Simulation summary

Measurements on LiBr (Fm-3m) find a highest zone-centre phonon of 171 cm⁻¹ (film, 295 K, far-infrared transmission minimum). Calculations on wurtzite LiBr (at 3 GPa) with DFT (PBEsol) (remark: without LO-TO splitting) yield a highest phonon wavenumber at q = 0 (without LO–TO splitting) of 383 cm^-1.